Q: What does r²SCAN give for hexagonal In1 Pd6 Sb1 (P-6m2)?
A: The enthalpy of formation is -0.4 eV atom⁻¹.

Q: What does r²SCAN give for La12YIn3 (P4/mmm)?
A: The enthalpy of formation is -0.3 eV atom⁻¹.

Task: estimate the r2SCAN+rVV10 result for monoclinic Al2 Cd2 Se5 (P21).
Answer: enthalpy of formation -0.9 eV atom⁻¹

Q: What does r²SCAN give for hexagonal Ag1 S7 Sn1 Y3 (P63)?
A: The enthalpy of formation is -1.6 eV atom⁻¹.

Task: estimate the r2SCAN+U+rVV10 result for monoclinic Br6 H1 Mo1 Tl1 (C2).
Answer: enthalpy of formation -0.6 eV atom⁻¹

Task: estimate the r²SCAN result for orthorhombic F8 Hf1 Na3 (Cmcm).
Answer: enthalpy of formation -3.2 eV atom⁻¹

Q: What does r²SCAN give for tetragonal Ca1 Pt2 Ti2 (I4/mmm)?
A: The enthalpy of formation is -0.9 eV atom⁻¹.

Task: estimate the r²SCAN result for hexagonal Ir1 Mg3 Y3 Zn2 (P-62m).
Answer: enthalpy of formation -0.4 eV atom⁻¹

Q: What does r²SCAN give for cubic Au2 Mg1 Sc1 (Fm-3m)?
A: The enthalpy of formation is -0.8 eV atom⁻¹.

Q: What does r2SCAN+U give for tetragonal Cr1 Mn1 O6 Sn1 (P42nm)?
A: The enthalpy of formation is -1.9 eV atom⁻¹.

Task: estimate the r²SCAN result for cubic Fe1 Mo1 V2 (Fm-3m).
Answer: enthalpy of formation -0.1 eV atom⁻¹

Task: estimate the r²SCAN result for orthorhombic La2 Ni1 Rh1 Sn4 (Amm2).
Answer: enthalpy of formation -0.8 eV atom⁻¹

Task: estimate the r2SCAN+rVV10 result for cubic Br12 Ca4 Na3 Rb1 (Im-3).
Answer: enthalpy of formation -2.1 eV atom⁻¹

Task: estimate the r2SCAN+rVV10 result for monoclinic Pu2 Rb2 Se6 U1 (C2/m).
Answer: enthalpy of formation -1.7 eV atom⁻¹

Q: What does r²SCAN give for tetragonal Ga1 Mg4 Zn1 (P4/mmm)?
A: The enthalpy of formation is -0.1 eV atom⁻¹.

Task: estimate the r²SCAN result for Ba3CdTi2O8 (P-3m1).
Answer: enthalpy of formation -3.0 eV atom⁻¹

Task: estimate the r2SCAN+rVV10 result for Sc7CI12 (R3).
Answer: enthalpy of formation -1.3 eV atom⁻¹

Q: What does r²SCAN give for orthorhombic Ga2 Mg3 Zn1 (Cmmm)?
A: The enthalpy of formation is -0.1 eV atom⁻¹.

Q: What does r²SCAN give for rhombohedral Fe3 Ge1 Mo2 (R-3m)?
A: The enthalpy of formation is 0.0 eV atom⁻¹.

Task: estimate the r²SCAN result for monoclinic Al11 Pd1 Sr1 (C2/m).
Answer: enthalpy of formation -0.2 eV atom⁻¹

Task: estimate the r²SCAN result for hexagonal Si3 Yb5 (P63/mcm).
Answer: enthalpy of formation -0.6 eV atom⁻¹
Experiment gives it a formation enthalpy of -386.4 kJ/mol, or -0.5006 eV/atom (298 K, Knudsen effusion mass spectrometry and weight loss).

Task: estimate the r²SCAN result for orthorhombic Pd5 Si1 Y3 (Imma).
Answer: enthalpy of formation -1.0 eV atom⁻¹

Task: estimate the r²SCAN result for Pt12Zn3Ga (P4/mmm).
Answer: enthalpy of formation -0.4 eV atom⁻¹

Q: What does r2SCAN+rVV10 give for monoclinic Cl8 Tl2 W1 (C2/m)?
A: The enthalpy of formation is -1.1 eV atom⁻¹.